Computed values

antiperovskite Ca3SnO [Pm-3m], +0.75% biaxial strain in the (111) plane | HSE | lattice constant a 4.848 Å | ρ 3.716 g/cm^3 | ⟨dNN⟩ 2.623 Å | shortest Sn–X distance (X in the first shell) 3.417 Å | maximum first-shell bond length around tin 3.439 Å | perpendicular strain ε⊥ along the (111) normal -0.237 %; vs measured: unstrained Ca3SnO (Pm-3m): a = 4.827 Å (single crystal, 295 K, single-crystal X-ray diffraction)
TiRhAl5 [P4/mmm] | GGA-PBEsol | E_f -0.6 eV per atom
O1-NiO2 [P-3m1], +1.6% uniaxial strain along [1-100], other dimensions held | HSE06+D3 | calculated minimum direct band gap 2.740 eV | E_strain 3.096 meV atom⁻¹ | tension-positive uniaxial stress 6.067 GPa
Au3Zn [Pm-3m] | GGA-PBEsol (remark: without LO-TO splitting) | maximum zone-center phonon frequency (no LO-TO splitting) 153 1/cm
KIF [I4/mmm] | PET-MAD-S 1.6 (machine-learned potential) (remark: without LO-TO splitting) | maximum zone-center phonon frequency (no LO-TO splitting) 303 1/cm
ZrPdTe4 [P-3m1] | rSCAN | N(E) within ~0.2 eV of EF 0.290 states/eV per atom
AlBN2 [Cm], (001) biaxial strain, ε = +0.75% | DFT-LDA | E_strain 1.591 meV atom⁻¹ | average in-plane stress (σxx + σyy)/2 (tensile > 0) 3.969 GPa
PbGe [Cm] | GGA-PBEsol | N(E) within ~0.2 eV of EF 0.317 states/eV per atom